[BEEF-vdW] Mg3Ir2Ag (P4/mmm, tetragonal): theoretical band gap = 0.0 eV
[HSE06+D3(BJ)] ScOCl (Pmmn, orthorhombic): theoretical band gap = 6.0 eV
[DFT-PBEsol] Sr2BiNbO6 (C2/m, monoclinic): volume = 15 Å³/atom
[DFT-PBEsol] Pb6SeSTe4 (C2/m): bulk modulus = 48 GPa
[DFT-PBEsol] CaMoO4 (P21/c, monoclinic) (remark: without LO-TO splitting): top optical phonon = 962 cm-1; vs measured: CaMoO4 (scheelite, I41/a): highest zone-centre phonon 880 cm⁻¹ (powder, Raman)
[DFT-PBEsol] PtSi2 (Pnnm, orthorhombic): lowest optical phonon at the zone centre (negative if imaginary) = 84.42 cm⁻¹
[PET-OMat-S (machine-learned potential)] La3LuO6 (P3m1, trigonal), uniaxial [0001] strain of +1.2%: energy relative to the unstrained cell = 0.595 meV/atom, uniaxial stress, positive in tension = 1.042 GPa
[DFT-PBEsol] CsNaMgO2 (C2/c, monoclinic): elastic Debye temperature = 293.5 K
[DFT-r2SCAN] TiMoRh3Co3 (P-4m2): volume = 13 Å³/atom
[DFT-PBEsol] Pt2CdGa (P4/mmm, tetragonal) (remark: without LO-TO splitting): top optical phonon = 216 cm-1
[DFT-HSE06] SrRuIrSe6 (P312, trigonal): lowest optical phonon at the zone centre (negative if imaginary) = -54.27 cm⁻¹
[WC] orthorhombic SnS (Pnma, orthorhombic), +3% (001) biaxial strain, out-of-plane dimension fixed: theoretical band gap = 1.2 eV; vs measured: unstrained SnS (Pnma): band gap 1.1 eV
[MS0] Ga2BP3 (Cmc21), +1.5% uniaxial strain along [010]: energy relative to the unstrained cell = 2.610 meV/atom, uniaxial stress, positive in tension = 3.024 GPa
[DFT-HSE06] Ca2InCuP2 (P-6m2, hexagonal): volume = 22 Å³/atom
[DFT-PBEsol] Nb2GaC MAX phase (P63/mmc): resistivity from phonons at 300 K (in the basal plane) = 16.74 μΩ cm, resistivity from phonons at 300 K (along c) = 41.16 μΩ cm, electron-phonon coupling constant λ = 0.384, electrons' mean free path at 300 K = 6.621 nm
[mBEEF] scheelite-type LuVO4, (110) in-plane biaxial strain of -0.5%: theoretical smallest direct gap = 2.866 eV; vs measured: LuVO4 (I41/amd): optical gap 3.76 eV (at an unstated temperature, by optical absorption, on a single crystal)
[DFT-r2SCAN] BeCd2Zn5Se8 (R3m, rhombohedral): volume = 23 Å³/atom
[PET-OMAD-S (machine-learned potential)] V3NbRu2 (P4/mmm): volume = 14 Å³/atom
[DFT-r2SCAN] ordered Hf0.5Zr2.5Rh2Cu (I4mm, tetragonal), (110) in-plane biaxial strain of +1.5%: density of states within about 0.4 eV of the Fermi level = 0.812 states/eV per atom, energy relative to the unstrained cell = 2.456 meV/atom, mean in-plane stress, positive in tension = 1.573 GPa
[DFT-r2SCAN] SbGa3Se4TeS (Cm) (remark: doubtful): hole mass (harmonic mean over directions) = 1.171 m_e
[DFT-PBEsol] In4Al2AsP5 (P3m1, trigonal) (remark: without LO-TO splitting): top optical phonon = 443 cm-1
[SevenNet-l3i5 (machine-learned potential)] Sr2ZnO3 (Immm): lowest optical phonon at the zone centre (negative if imaginary) = 97.63 cm⁻¹
[MACE-MPA-0 (machine-learned potential)] SrRhGa (P4/nmm, tetragonal), (001) in-plane biaxial strain of +1.5%: lowest optical phonon at the zone centre (negative if imaginary) = 85.97 cm⁻¹
[MACE-MPA-0 (machine-learned potential)] Co2NiGe2 (R3m, rhombohedral), under 4 GPa: volume = 12 Å³/atom